{"formula": "tetragonal MgCaTe2", "sg": "#123", "xc": "DFT-LDA", "lowest optical phonon frequency at Γ (imaginary shown as negative) [cm⁻¹]": 39.64}
{"formula": "V4CrNi", "sg": "P4/mmm", "xc": "SCAN+rVV10", "cell volume per atom [Å³/atom]": 12.2}
{"formula": "tetragonal AgSc4AlSe8", "sg": "#111", "xc": "GGA-PBEsol", "calculated lowest direct bandgap [eV]": 1.635}
{"formula": "A15 V3Ge", "xc": "DFT-LDA", "cell volume per atom [Å³/atom]": 12.7, "expt.": "volume 13.65 Å³/atom (diffraction)"}
{"formula": "monoclinic Sn4CO", "sg": "#10", "xc": "WC", "cell volume per atom [Å³/atom]": 19.6}
{"formula": "LaCoPoO6", "sg": "P312", "case": "+1.5% biaxial strain in the (0001) plane", "xc": "r2SCAN meta-GGA", "cell volume per atom [Å³/atom]": 13.8}
{"formula": "hexagonal AlSb", "sg": "#194", "case": "+2% (0001) biaxial strain", "xc": "MACE-MPA-0 (machine-learned potential)", "E(ε) − E(0) [meV atom⁻¹]": 2.747, "average in-plane normal stress (+ tensile, − compressive) [GPa]": 0.905}
{"formula": "tetragonal ordered ZnSn0.5Ge0.5P2", "sg": "#82", "xc": "GGA-PBEsol", "lowest optical phonon frequency at Γ (imaginary shown as negative) [cm⁻¹]": 85.72}
{"formula": "anatase (TiO2)", "xc": "WC", "calculated lowest direct bandgap [eV]": 2.407, "expt.": "smallest direct gap 3.98 eV (anatase, experiment quoted from earlier work)"}
{"formula": "tetragonal HfO2", "sg": "#137", "case": "+2.4% (100) biaxial strain", "xc": "rev-vdW-DF2", "cell volume per atom [Å³/atom]": 11.3, "expt.": "unstrained HfO2 (P21/c): volume 11.53 Å³/atom (diffraction)"}
{"formula": "trigonal Zr3C2", "sg": "#164", "xc": "GGA-PBEsol", "cell volume per atom [Å³/atom]": 15.3}
{"formula": "MgZn2S3", "sg": "I-4m2", "case": "+2.25% shear strain between [001] and [110]", "xc": "evGW0@r²SCAN", "calculated electronic band gap [eV]": 4.12}
{"formula": "cubic TiIr7", "sg": "#225", "xc": "GGA-PBEsol", "cell volume per atom [Å³/atom]": 14.1}
{"formula": "rhombohedral Ga2O3", "sg": "#160", "xc": "GGA-PBEsol", "energy relative to the C2/m phase [meV atom⁻¹]": 72.24}
{"formula": "trigonal Al3BN3P", "sg": "#156", "case": "same cell size and shape as Ga3BN3P", "xc": "r2SCAN meta-GGA", "remark": "without LO-TO splitting", "top zone-centre optical mode [cm⁻¹]": 847}
{"formula": "LaPtSi", "sg": "I41md", "case": "-1% biaxial strain in the (001) plane", "xc": "SCAN+rVV10", "electronic density of states near the Fermi level (within about 0.2 eV) [states/eV per atom]": 0.609, "E(ε) − E(0) [meV atom⁻¹]": 2.455, "average in-plane normal stress (+ tensile, − compressive) [GPa]": -1.724}
{"formula": "InGa2", "sg": "I4/mmm", "case": "on the lattice of InSn2", "xc": "optB86b-vdW", "remark": "doubtful", "electronic density of states near the Fermi level (within about 0.2 eV) [states/eV per atom]": 0.575, "Fermi-surface average of vF [10⁵ m/s]": 8.239}
{"formula": "tetragonal ordered Sn0.25Si0.25Ge0.5", "sg": "#115", "xc": "r2SCAN meta-GGA", "unit-cell edge length a [Å]": 4.110, "lattice constant c [Å]": 5.856, "mass per unit volume [g/cm^3]": 4.902, "⟨dNN⟩ [Å]": 2.485, "smallest first-neighbour distance of silicon [Å]": 2.444, "distance from Si to its farthest first-shell neighbor [Å]": 2.444}
{"formula": "hexagonal HfNbAsP", "sg": "#186", "xc": "PET-OMat-S (machine-learned potential)", "bulk modulus K [GPa]": 147}
{"formula": "Ir2Ni", "sg": "P-3m1", "case": "+1% uniaxial strain along [11-20]", "xc": "GGA-PBEsol", "lowest optical phonon frequency at Γ (imaginary shown as negative) [cm⁻¹]": 98.00}
{"formula": "rhombohedral Pb3CdSnS5", "sg": "#160", "case": "+0.5% strain applied along the [0001] axis", "xc": "RS-DDH", "calculated lowest direct bandgap [eV]": 0.661}
{"formula": "cubic CuIn2", "sg": "#225", "xc": "RPA@r²SCAN", "E_form [eV atom⁻¹]": -0.04}
{"formula": "CsRbS2", "sg": "Imm2", "xc": "r2SCAN meta-GGA", "electron effective mass [m0]": 0.69}
{"formula": "tetragonal BaNiPF", "sg": "#129", "case": "-1.6% (001) biaxial strain", "xc": "r2SCAN meta-GGA", "lattice strain perpendicular to the (001) planes [%]": 1.631}
{"formula": "Sr2IrRhN2", "sg": "Pmmm", "xc": "HSE06 hybrid DFT", "remark": "doubtful: it includes the strain energy of another functional's geometry", "E_form [eV atom⁻¹]": -0.56}
{"formula": "InAsS", "sg": "P21/m", "case": "+2.4% uniaxial strain along [100]", "xc": "DFT-LDA", "E(ε) − E(0) [meV atom⁻¹]": 2.488, "stress along the uniaxial loading direction (positive for tension) [GPa]": 1.544}
{"formula": "Sn2Ge3Se2Te3", "sg": "R3m", "xc": "r2SCAN meta-GGA", "E_form [eV atom⁻¹]": -0.16}
{"formula": "orthorhombic ordered Ga0.5Al0.5BP2", "sg": "#38", "case": "-2% (001) biaxial strain", "xc": "vdW-DF2", "E(ε) − E(0) [meV atom⁻¹]": 8.691, "average in-plane normal stress (+ tensile, − compressive) [GPa]": -4.241}
{"formula": "Be2ZnSe3", "sg": "Cc", "case": "+3.6% biaxial strain in the (001) plane", "xc": "PBEsol+D3(BJ)", "calculated lowest direct bandgap [eV]": 2.332}
{"formula": "tetragonal Zn2SiO4", "sg": "#121", "xc": "GGA-PBEsol", "electron effective mass [m0]": 0.35}
{"formula": "monoclinic NaLiCoSnO4", "sg": "#10", "xc": "MACE-MPA-0 (machine-learned potential)", "Hill shear modulus [GPa]": 41.06, "Young's modulus (Voigt–Reuss–Hill average) [GPa]": 107.0, "highest Γ-point phonon frequency of the simulation cell [cm⁻¹]": 532.6, "Hill-averaged Poisson ratio": 0.302, "longitudinal acoustic velocity (polycrystalline average) [km s⁻¹]": 5.380, "speed of sound (shear waves, polycrystal) [km s⁻¹]": 2.863}
{"formula": "tetragonal WMoVCrC2", "sg": "#99", "case": "same cell size and shape as NbMoVCrC2", "xc": "GGA-PBEsol", "electronic density of states near the Fermi level (within about 0.2 eV) [states/eV per atom]": 0.518}